Simulation summary

Ag2Cr2TiSe6 (P-31m) was studied in r2SCAN, where its calculated band-gap energy equals 0.21 eV.

VAu7 (I4/mmm) was studied in PBEsol, where its ρ equals 17.80 g/cc, its mean nearest-neighbour distance equals 2.832 Å, its cell length a equals 4.090 Å, its c-axis lattice parameter equals 15.94 Å and its mean distance between the gold site and the 12 closest atoms equals 2.872 Å.

CeOF (cerium(III) oxyfluoride) (P63/mmc) was studied in SevenNet-l3i5 (machine-learned potential), where its atomic volume equals 13.8 Å^3/atom.

Y2O2Te (yttrium oxytelluride) (I4/mmm) (biaxially strained by -1% in the (110) plane) was studied in PBEsol (remark: without LO-TO splitting), where its highest-frequency Γ mode without LO–TO splitting equals 530 1/cm.

Within MACE-MPA-0 (machine-learned potential), Mn2FePtPd2 (P4mm) (-1.5% uniaxial strain along [110]) (remark: not the ground state) is found to have an atomic volume of 14.7 Å^3/atom.

AsPTe3 (C2/m) was studied in LDA (VWN) (remark: doubtful: the gap is so narrow that the bands may be crossed or inverted), where its calculated band-gap energy equals 0.09 eV.

HfSe (P63/mmc) was studied in PBEsol, where its E_f equals -1.20 eV atom⁻¹.

BaPbTa2S6 (P4/mmm) was studied in r2SCAN, where its E_f equals -1.21 eV atom⁻¹.

Sc5P4Sb (R-3m) was studied in r2SCAN, where its E_f equals -1.57 eV atom⁻¹.

SrPtF6 (Fm-3m) (biaxially strained by +1.5% in the (001) plane) was studied in PBEsol (remark: doubtful), where its harmonic average of the effective mass of holes over crystal directions equals 6.010 mₑ.

MoMnRuZn (F-43m) was studied in MACE-MPA-0 (machine-learned potential), where its Hill-averaged shear modulus GH equals 63.19 GPa, its polycrystalline Young's modulus (Hill) equals 171.2 GPa, its C11 equals 235.2 GPa, its C12 equals 176.8 GPa, its C44 equals 105.2 GPa and its ν (Hill average) equals 0.355.

Within PET-OMat-S (machine-learned potential), Ta8Cr (I4/mmm) is found to have an E_f of 0.02 eV atom⁻¹.

Within PET-OMat-S (machine-learned potential), Ru2Co5Ni (I4/mmm) is found to have a Hill-averaged shear modulus GH of 104.4 GPa, a polycrystalline Young's modulus (Hill) of 253.1 GPa, a C11 of 324.1 GPa, a C12 of 13.45 GPa, a C13 of 107.6 GPa and a C33 of 215.7 GPa.

Within rev-vdW-DF2, CuGeOS (P4/nmm) is found to have a power reflection coefficient at 589 nm of 8.417 %, a refractive index at 589 nm of 1.579, an optical extinction coefficient at a wavelength of 589 nm of 0.495, a refractive index at 193 nm of 1.777 and an optical extinction coefficient at a wavelength of 193 nm of 1.004.

Within r2SCAN+D3(BJ), C6H10O3 (P32) (at 8 GPa) is found to have a cell length a of 8.662 Å, a c-axis lattice parameter of 5.615 Å, a ρ of 1.777 g/cc, a mean nearest-neighbour distance of 1.122 Å, a shortest O nearest-neighbour distance of 0.983 Å and a distance from O to its farthest first-shell neighbor of 1.452 Å. In the lab, C6H10O3 (P32) at ambient pressure shows a = 9.834, c = 5.995 Å (180 K, diffraction).

KCu2PSe4 (I222) was studied in SevenNet-l3i5 (machine-learned potential) (remark: without LO-TO splitting), where its highest-frequency Γ mode without LO–TO splitting equals 362 1/cm.

Within r2SCAN-L, Co8Fe4GaSi3 (Pm-3m) is found to have an atomic volume of 11.1 Å^3/atom.

Ba2Lu2O5 (C2/m) was studied in HSE06, where its calculated direct gap Eg,dir equals 4.760 eV and its median energy of optical transitions equals 10.12 eV.

Sc2InP (R-3m) was studied in MACE-MPA-0 (machine-learned potential), where its bulk modulus B equals 68 GPa.

Within PBEsol+DMFT, V4FeO4 (I4/m) is found to have a largest lasting magnetic moment of any d shell in the paramagnetic regime of 2.015 μB and a max. instantaneous d moment of 2.300 μB.

BaSr3O4 (Pm-3m) was studied in LDA, where its calculated band-gap energy equals 2.15 eV.

Within HSE06, Ga2Al4P3Sb3 (Pmm2) is found to have an atomic volume of 24.5 Å^3/atom.

Within SevenNet-0 (machine-learned potential), CoNiAl6 (R3m) is found to have a Hill-averaged shear modulus GH of 31.73 GPa, a polycrystalline Young's modulus (Hill) of 85.54 GPa, a C11 of 157.8 GPa, a C12 of 87.07 GPa, a C13 of 62.20 GPa and a C33 of 121.0 GPa.

Within WC, Sn3Si6C (Imm2) ((001) in-plane biaxial strain of +1%, no out-of-plane cell relaxation) is found to have a calculated band-gap energy of 0.00 eV.

Zr7C3N4 (R-3m) was studied in PET-MAD-S 1.6 (machine-learned potential) (remark: without LO-TO splitting), where its highest-frequency Γ mode without LO–TO splitting equals 590 1/cm.

AlBrI2 (P-1) (at 4 GPa) was studied in mBEEF, where its calculated direct gap Eg,dir equals 3.299 eV.

Hf2TiPd4As4 (Pm) was studied in PET-OMAD-S (machine-learned potential), where its E_f equals -0.79 eV atom⁻¹.

Ga3AlPSb3 (R3m) was studied in r2SCAN, where its E_f equals -0.26 eV atom⁻¹.

Within HSE06, AgCdAlTe3 (Cm) (+1.6% biaxial strain in the (001) plane, other dimensions held) is found to have a mean nearest-neighbour distance of 2.700 Å, a shortest Cd nearest-neighbour distance of 2.842 Å and a distance from Cd to its farthest first-shell neighbor of 2.907 Å.

Co2Pt (Cmcm) ([100] axis strained uniaxially by -3.6%) was studied in LDA, where its atomic volume equals 11.7 Å^3/atom.

Within MACE-MPA-0 (machine-learned potential), TaSn2Pt2S10 (C2/m) (remark: doubtful: it includes the strain energy of another functional's geometry) is found to have an E_f of -0.45 eV atom⁻¹.

Sr2CuInO3S (P4/nmm) was studied in r2SCAN, where its harmonic average of the effective mass of holes over crystal directions equals 1.153 mₑ and its median energy of optical transitions equals 6.976 eV.